formula & space group & case & method & result & lab value \\
\hline
monoclinic Cs2Fe(SO4)F2 & P21 & - & r2SCAN+U & density 3.85 g/cm³; energy above competing phases 33 meV/atom & - \\
cubic MnCo3N & Pm-3m & - & r2SCAN & volume 10.5 Å³/atom & - \\
tetragonal NaCu4Se4 & P4/mmm & - & r2SCAN+rVV10 & energy of formation -0.33 eV/atom & - \\
orthorhombic PbSO3 & Pnma & - & r2SCAN+rVV10 & volume 14.5 Å³/atom & PbSO3 (P21/m): volume = 14.77 Å³/atom (diffraction) \\
tetragonal LaOsAl4Si2 & P4/mmm & - & PBE & volume 18.6 Å³/atom & - \\
orthorhombic Rb2FeO3 & Cmcm & element: Fe & PBEsol+U+V (U and V by linear response) & band gap by PBEsol+U+V 0.95 eV & - \\
δ-AlO(OH) & Pmn21 & - & HSE06+D3 & energy of formation -2.43 eV/atom & AlO(OH) (boehmite, Cmcm): formation enthalpy = -990.9 kJ/mol (298 K) \\
orthorhombic RbCdBr3 & Pnma & - & PBE & volume 33.8 Å³/atom & - \\
monoclinic Ni3V2O8 & P21/c & - & r2SCAN & energy of formation -1.91 eV/atom & - \\
tetragonal Li9Sm3Zn4 & P4/mmm & - & r2SCAN & volume 21.4 Å³/atom & - \\
tetragonal TlAgCd2Se4 & I-42m & - & HSE06 & computed least direct gap 0.68 eV & - \\
orthorhombic BPO4 & C2221 & - & derived from r2SCAN and from AFQMC on cohesion (with the RPA's size correction) & cohesive energy by AFQMC per volume 0.577 eV/Å³ & - \\
tetragonal Na2CdHfF8 & I-4 & - & HSE06 & computed least direct gap 7.61 eV & - \\
monoclinic LiSm2AuO6 & P21/c & spin polarisation off & PBE & energy of formation -2.05 eV/atom & - \\
orthorhombic KAgO2 & Imma & - & r2SCAN+rVV10 & net moment 0.00 μB/atom & - \\
orthorhombic Ba2Bi3 & Fmmm & - & PBE & density 7.51 g/cm³; energy above competing phases 9 meV/atom; cohesive energy 3.05 eV/atom; states at Fermi level 0.52 per eV per atom & - \\